Within r²SCAN, stannite-type CCoTS is found to have a density of states effective mass for electrons of 4.5 mₑ, an effective density of states in the conduction band at room temperature of 2.4e+20 cm^-3, an energy offset of the next same-spin conduction band of 0.16 eV, an effective hole mass of 1.1 mₑ, a hole DOS mass m$_{dh}$ of 1.3 mₑ and an effective valence band density of states (300 K) of 3.8e+19 cm^-3. In experiments on it, the hole mass is 0.47 m_e (polycrystal, 1.7e+18 carriers per cm³, 298 K, density-of-states mass from Seebeck and Hall data).